Computed values

compound	space group	case	functional	remark	result	observed
ScAl3O6	R3	-	DFT-LDA	doubtful: it includes the strain energy of another functional's geometry	formation energy per atom -3.5 eV atom⁻¹	-
ordered WS1.5Se0.5	P3m1	neutral interstitial hydrogen atom (H_{i}), 24-atom simulation cell	PBE+D3(BJ)	-	calculated largest gap near E_F 0.504 eV; calculated occupied-unoccupied gap 0.000 eV	-
WMoS2Te2	P-6m2	neutral W vacancy, under -1.6% of biaxial strain in the (0001) plane (on the ordered crystal's own axes), 24-atom cell	r2SCAN+rVV10	-	calculated occupied-unoccupied gap 0.000 eV	-
Pt2GeSi	Pmma	(100) surface, 7.3 Å film	DFT (PBEsol)	-	D(E) averaged from about 0.2 eV below to about 0.2 eV above E_F 0.269 states/eV per atom	-
Mo2WS3Te3	-	sheet	HSE06 hybrid DFT	doubtful	EA 4.7 eV	-
diamond-cubic Ge	Fd-3m	antimony substitutional (Sb_{Ge}), site fraction 1/32	revPBE	-	D(E) averaged from about 0.4 eV below to about 0.4 eV above E_F 0.134 states/eV per atom	-
Mg2Hg2TeSe3	R3m	I substituting for Se (site 2 of 3), 1 in 12	DFT (PBEsol)	-	ΔE_sub 0.2 eV	-
ZrCoBi	F-43m	Fe substituting for Co, 6.25% Fe	DFT (PBEsol)	doubtful	net μ_spin per cell 0.002 μ_B; maximum atom-resolved spin moment 0.000 μ_B	-
(11-20)-oriented ordered Mg0.5Zn0.5O surface	P3m1	thickness t = 9.8 Å	HSE06@PBE	-	calculated lowest direct band-gap energy E_dir 3.867 eV	Mg0.5Zn0.5O (alloy, P63mc): band gap = 4.5 eV (film)
ordered Hf0.75Zr0.25O2	Pmm2	-	r2SCAN0	-	calculated largest gap near E_F 7.187 eV; calculated occupied-unoccupied gap 7.187 eV	-
(010)-oriented Al1 B1 N1 P1 surface	Cm	thickness t = 7.7 Å	DFT (PBEsol)	-	calculated band-gap energy 0.4 eV	-
In2GaP2Sb	P3m1	(11-20) surface, 6.4 Å film	HSE06 hybrid DFT	-	calculated lowest direct band-gap energy E_dir 1.071 eV	-
Cd1 Ga1 In1 Se4	P222	-	DFT (PBEsol)	-	conduction-band effective mass 0.12 m0	-
(110)-oriented zinc-blende AlAs surface	-	thickness t = 4.0 Å	PBE+D3(BJ)	-	IP 5.8 eV	AlAs (F-43m): ionisation energy = 6 eV
ordered W0.5Mo0.5Ge	P-3m1	-	MACE-MPA-0 (machine-learned potential)	-	formation energy per atom 0.1 eV atom⁻¹	-
C1 N1 Ti1 V1	R3m	neutral interstitial hydrogen atom (H_{i}), 28-site supercell, all Δμ = 0 relative to the elemental phases	DFT (PBEsol)	-	E_form 1.5 eV	-